{"formula": "Tl2Hg3Te4", "sg": "C2/c", "xc": "rVV10", "unit cell dimension a [angstrom]": 12.981, "cell length b [angstrom]": 7.610, "unit cell dimension c [angstrom]": 14.078, "crystallographic angle β [degrees]": 118.16}
{"formula": "Cr₃B₄", "sg": "Immm, no. 71", "xc": "LDA", "volume [Å³ per atom]": 7.6, "lab value": "volume 8.20 Å³/atom (diffraction)"}
{"formula": "RbCuZrS₃", "sg": "Cmcm, no. 63", "xc": "PBE0", "calculated VBM–CBM gap [eV]": 2.23, "lab value": "band gap 1.44 eV (diffuse reflectance)"}
{"formula": "schreibersite (triiron phosphide)", "xc": "LDA", "spin moment at the Fe site [μ_B]": 1.79, "lab value": "ordered moment 2.12 μB (for Fe, neutron diffraction)"}
{"formula": "ilmenite-type cobalt titanate", "xc": "HSE06", "remark": "of the electrons alone, at long wavelengths", "index of refraction (n)": 2.26, "optical birefringence": 0.171}
{"formula": "KBOC", "sg": "R3m, no. 160", "xc": "LDA", "volume [Å³ per atom]": 12.4, "lab value": "volume 12.99 Å³/atom (296 K, diffraction)"}
{"formula": "EuCdGeS4", "sg": "Ama2", "xc": "PBEsol", "remark": "in its own antiferromagnetic order", "magnetic moment [μ_B/atom]": 0.00}
{"formula": "Cs₂ZnGe₃Se₈", "sg": "P2₁2₁2₁, no. 19", "case": "using the r2SCAN-rVV10 relaxed structure", "xc": "G0W0@r2SCAN", "calculated VBM–CBM gap [eV]": 2.84, "lab value": "band gap 2.31 eV (orthorhombic)"}
{"formula": "thallium vanadium sulfide", "sg": "I4̄3m, no. 217", "xc": "HSE06+D3", "calculated VBM–CBM gap [eV]": 2.73, "lab value": "band gap 1.76 eV (cubic, photoconductivity)"}
{"formula": "Na6Si3OS8", "sg": "P21/c", "xc": "B3LYP", "volume [Å³ per atom]": 23.3}
{"formula": "alpha-magnesium orthosilicate", "xc": "AM05", "volume [Å³ per atom]": 10.5, "lab value": "volume 10.37 Å³/atom (295 K, diffraction)"}
{"formula": "YCl3", "sg": "C2/m", "xc": "PBE0", "ΔH_f [eV/atom]": -2.51, "lab value": "formation enthalpy -982 kJ/mol (298 K)"}
{"formula": "K₃CdB₅O₁₀", "sg": "P2₁/c, no. 14", "xc": "vdW-DF3-opt2", "ΔH_f [eV/atom]": -2.37}
{"formula": "zinc tungstate", "sg": "P2/c, no. 13", "xc": "HSE06", "ΔH_f [eV/atom]": -1.96, "lab value": "formation enthalpy -293 kcal/mol, or -2.12 eV/atom (298 K)"}
{"formula": "antimony selenoiodide", "sg": "Pnma, no. 62", "xc": "AM05", "remark": "it relaxed far from the starting structure; without LO-TO splitting", "maximum zone-center phonon frequency (no LO-TO splitting) [1/cm]": 215, "lab value": "SbSeI (Pnma): highest zone-centre phonon 207 cm⁻¹ (film, Raman)"}
{"formula": "cubic vacancy-ordered double perovskite rubidium hexaiodotellurate", "xc": "HSE06", "volume [Å³ per atom]": 46.2}
{"formula": "chromium(III) oxychloride", "sg": "Pmmn, no. 59", "xc": "RPBE", "remark": "it relaxed far from the starting structure", "magnetic moment [μ_B/atom]": 1.00}
{"formula": "AlB2-type tantalum diboride", "sg": "P6/mmm, no. 191", "xc": "r2SCAN+D4", "single-crystal elastic constant C33 [GPa]": 469, "single-crystal elastic constant C44 [GPa]": 227, "single-crystal elastic constant C66 [GPa]": 243}
{"formula": "orthorhombic lanthanum indate", "xc": "r2SCAN0", "unit cell dimension a [angstrom]": 5.912, "cell length b [angstrom]": 8.198, "unit cell dimension c [angstrom]": 5.703, "lab value": "a = 5.941, b = 8.219, c = 5.725 Å (orthorhombic perovskite, single crystal, Pnma setting, on the paper's own axes)"}
{"formula": "cubic FeV₂O₄", "xc": "rev-vdW-DF2", "single-crystal elastic constant C33 [GPa]": 234, "single-crystal elastic constant C44 [GPa]": 51.8, "single-crystal elastic constant C66 [GPa]": 51.8}
{"formula": "potassium triniobate", "sg": "Cmcm, no. 63", "xc": "vdW-DF2", "remark": "without LO-TO splitting", "maximum zone-center phonon frequency (no LO-TO splitting) [1/cm]": 930}
{"formula": "cubic Laves phase cerium dialuminide", "xc": "rev-vdW-DF2", "spin moment at the Ce site [μ_B]": 0.76, "lab value": "ordered moment 0.63 μB (for Ce, average ordered moment, modulated structure)"}
{"formula": "γ-copper(I) bromide", "sg": "F4̄3m, no. 216", "xc": "HSE06", "unit cell dimension a [angstrom]": 5.731, "lab value": "a = 5.69 Å (zinc blende, 300 K, X-ray diffraction)"}
{"formula": "EuIrGe3", "sg": "I4mm", "xc": "rVV10", "unit cell dimension a [angstrom]": 4.510, "unit cell dimension c [angstrom]": 10.201, "lab value": "a = 4.43, c = 10.041 Å (tetragonal BaNiSn3-type, powder XRD)"}
{"formula": "Ba₂GdInSe₅", "sg": "Cmc2₁, no. 36", "xc": "r2SCAN+D3", "ΔH_f [eV/atom]": -1.93}
{"formula": "post-perovskite calcium iridate", "xc": "LDA", "incompressibility [GPa]": 192, "lab value": "bulk modulus 180.2 GPa (powder, in situ x-ray diffraction under pressure)"}
{"formula": "Cs2AgSbCl6 double perovskite", "sg": "Fm-3m", "xc": "HSE06+D3", "calculated VBM–CBM gap [eV]": 2.16}
{"formula": "α-aluminum hydride", "xc": "PBEsol", "unit cell dimension a [angstrom]": 4.341, "unit cell dimension c [angstrom]": 11.781, "lab value": "a = 4.449, c = 11.804 Å (powder)"}
{"formula": "rock-salt barium telluride", "sg": "Fm3̄m, no. 225", "xc": "r2SCAN+rVV10", "volume [Å³ per atom]": 43.2, "lab value": "volume 42.62 Å³/atom (diffraction)"}
{"formula": "monoclinic arsenic telluride", "xc": "SCAN", "volume [Å³ per atom]": 29.6, "lab value": "volume 28.25 Å³/atom (diffraction)"}
{"formula": "tetragonal silver gallium sulfide", "xc": "r²SCAN", "volume [Å³ per atom]": 21.5, "lab value": "volume 21.15 Å³/atom (diffraction)"}
{"formula": "Ce₃Pd₃Bi₄", "sg": "I4̄3d, no. 220", "xc": "r2SCAN+rVV10, corrected for spin-orbit coupling", "calculated VBM–CBM gap [eV]": 0.00}